Computed values

Calculations on NbNO (No. 109) with PBEsol yield an a-axis lattice constant of 3.908 angstrom, a cell length c of 10.21 angstrom, a ρ of 5.237 g/cm3, a mean nearest-neighbor separation of 1.934 angstrom and a shortest interatomic distance d_min of 1.921 angstrom. Calculations on GeSnSiN4 (No. 8) with PW91 (remark: doubtful: it includes the strain energy of another functional's geometry) yield a formation energy of -0.23 eV per atom. With PET-OMat-S (machine-learned potential), we obtain for an iron-on-palladium substitution in palladium nickel silicide (PdNiSi2) (No. 31) (site fraction 1/8) a substitution energy of -0.05 eV. With TPSS, we obtain for GaAlN2 (P3m1) a calculated largest eigenvalue gap in the neighborhood of the Fermi level of 2.736 eV and a calculated energy of the lowest unoccupied state relative to the highest occupied state of 2.736 eV. Calculations on the (001) facet of orthorhombic PtSi (No. 62) (t_film = 8.9 Å) with PBEsol yield an E_vac − EF of 4.85 eV. Experiment gives PtSi (Pnma) a work function of 5.4 eV (approximate mid-value of reported values). Calculations on a 2D form of SnBiSbTe4 (No. 160) (layer count 1) with rev-vdW-DF2 yield an energy of cleavage of 0.34 J m-2. With HSE06@PBE, we obtain for the (100) facet of t-HfO2 (t_film = 3.6 Å) a calculated direct gap Eg,dir of 5.600 eV. In the lab, bulk HfO2 (monoclinic, P21/c) shows a smallest direct gap of 5.61 eV (powder, 300 K, diffuse reflectance). With PBE, we obtain for a cadmium-on-indium substitution (site 3 of 3) in indium gallium phosphide (InGaP2) (No. 156) (site fraction 1/9) a substitution energy of 0.87 eV. With PBE, we obtain for MnZnCoGaN (No. 47) a DOS near EF (about ±0.4 eV) of 0.755 states/eV per atom, a spin polarization around the Fermi energy of 11.29 %, a largest single-site spin moment (m_max) of 2.834 Bohr magnetons and an E_mix (ref. Mn2CoGaN and Zn2CoGaN, both P4/mmm) of 61.00 meV atom⁻¹. With PET-OMat-S (machine-learned potential), we obtain for NiCuAl intermetallic (No. 107) an average volume per atom of 12.1 A^3/atom. Calculations on the (100) surface of GeSiO4 (P-421m) (8.7 Å film) with HSE06@PBE yield a calculated direct gap Eg,dir of 4.647 eV. Calculations on the (11-20) facet of GeSnSSe (No. 160) (t_film = 6.0 Å) with LDA yield an ionization energy of 4.65 eV. With PBE, we obtain for the (110) facet of TaTiRu2 intermetallic (No. 123) (t_film = 8.7 Å) (remark: doubtful: it includes the strain energy of another functional's geometry) a surface formation energy of 2.19 J m-2. With PBE, we obtain for the (010) facet of magnesium cadmium oxide (Mg4CdO5) (No. 71) (t_film = 6.6 Å) a surface formation energy of 0.70 J m-2. Calculations on γ-TiCu (No. 129) with SCAN (remark: doubtful: it includes the strain energy of another functional's geometry) yield a formation energy of -0.18 eV per atom. Experiment gives it a formation enthalpy of -19.2 kJ/mol (powder, high-temperature calorimetry). Calculations on zirconium titanium nitride (Zr2TiN3) (No. 164) with PBEsol yield an average volume per atom of 11.0 A^3/atom.